{"compound": "Lu2WMo", "space_group": "#99", "method": "PBEsol", "elastic constant C13 [GPa]": 48.71, "elastic constant C33 [GPa]": 123.5, "elastic constant C44 [GPa]": 46.38, "Drude plasma energy (mean over directions) [eV]": 4.367, "Drude plasma energy (in the basal plane) [eV]": 4.619, "Drude plasma energy (along c) [eV]": 3.814}
{"compound": "CoNiAgCu", "space_group": "#25", "method": "r²SCAN", "computed band gap [eV]": 0.00}
{"compound": "Cu2GaAlTe4", "space_group": "#82", "method": "r²SCAN", "energy of formation [eV/atom]": -0.39}
{"compound": "SrAgSCl", "space_group": "#129", "system": "[001] axis strained uniaxially by +1.2%", "method": "PBEsol", "energy relative to the unstrained cell [meV/atom]": 0.430, "uniaxial stress, positive in tension [GPa]": 0.527}
{"compound": "KCu3Se2", "space_group": "#164", "system": "at the lattice parameters of RbCu3Se2", "method": "LDA", "computed smallest direct gap [eV]": 1.515}
{"compound": "CdHg4Se5", "space_group": "#82", "method": "PBEsol", "volume [Å³/atom]": 28.7}
{"compound": "ZnS", "space_group": "P3m1", "system": "-2% biaxial strain in the (11-20) plane", "experiment": "unstrained ZnS (10-layer polytype, P63mc): volume 19.76 Å³/atom (diffraction)", "method": "MACE-MPA-0 (machine-learned potential)", "volume [Å³/atom]": 19.8}
{"compound": "Rb2WOCl5", "space_group": "#107", "system": "[001] axis strained uniaxially by +0.75%", "method": "PBEsol", "density of states within about 0.2 eV of the Fermi level [states/eV per atom]": 0.410, "energy relative to the unstrained cell [meV/atom]": 0.052, "uniaxial stress, positive in tension [GPa]": 0.113}
{"compound": "MgScCu2", "space_group": "#123", "method": "HSE03", "density of states within about 0.2 eV of the Fermi level [states/eV per atom]": 0.507, "mean Fermi velocity [10⁵ m/s]": 5.882}
{"compound": "ScBiO4", "space_group": "#65", "method": "PBEsol", "energy of formation [eV/atom]": -2.05}
{"compound": "SrCa2Si", "space_group": "#123", "method": "HSE12s", "computed band gap [eV]": 0.00}
{"compound": "zinc-blende InP", "space_group": "F-43m", "system": "-1% biaxial strain in the (110) plane", "experiment": "unstrained InP (zincblende, F-43m): band gap 1.34 eV (300 K, direct)", "method": "r2SCAN0", "computed smallest direct gap [eV]": 2.485, "energy relative to the unstrained cell [meV/atom]": 2.523, "mean in-plane stress, positive in tension [GPa]": -1.516}
{"compound": "Zr2Nb2CN", "space_group": "#156", "method": "r²SCAN", "remark": "without LO-TO splitting", "top optical phonon [cm-1]": 576}
{"compound": "WCu5", "space_group": "#189", "method": "PBEsol", "computed band gap [eV]": 0.00}
{"compound": "Al2Si", "space_group": "#129", "system": "at the lattice parameters of Mg2Si", "method": "HSE06", "density of states within about 0.2 eV of the Fermi level [states/eV per atom]": 0.389}
{"compound": "NbW3Se7Te", "space_group": "#156", "method": "rVV10", "energy of formation [eV/atom]": -0.47}
{"compound": "mercury(II) hexafluorosilicate", "space_group": "#148", "method": "r²SCAN", "computed smallest direct gap [eV]": 3.948}
{"compound": "MoRu2Ni", "space_group": "P-6m2", "system": "at 6 GPa", "method": "HSEsol", "computed band gap [eV]": 0.00}
{"compound": "silicon", "space_group": "#12", "system": "[100] axis strained uniaxially by +1%", "method": "r²SCAN", "energy relative to the unstrained cell [meV/atom]": 0.843, "uniaxial stress, positive in tension [GPa]": 1.299}
{"compound": "Cd6SSe2Te3", "space_group": "#156", "method": "r²SCAN", "mean electron mass [m_e]": 0.10}
{"compound": "Mg3Cd3Pt4Au2", "space_group": "#139", "method": "rev-vdW-DF2", "density of states within about 0.4 eV of the Fermi level [states/eV per atom]": 0.279}
{"compound": "Fe4CoNiB4", "space_group": "#12", "method": "PBEsol", "volume [Å³/atom]": 8.4}
{"compound": "NaSnS2", "space_group": "#166", "method": "r²SCAN", "energy of formation [eV/atom]": -0.83}
{"compound": "CsLuSTe", "space_group": "#160", "method": "PBEsol", "hole mass (harmonic mean over directions) [m_e]": 0.339, "shear modulus (Hill average) [GPa]": 23.47, "Young's modulus (Hill average) [GPa]": 58.44, "elastic constant C11 [GPa]": 68.86, "elastic constant C12 [GPa]": 18.88}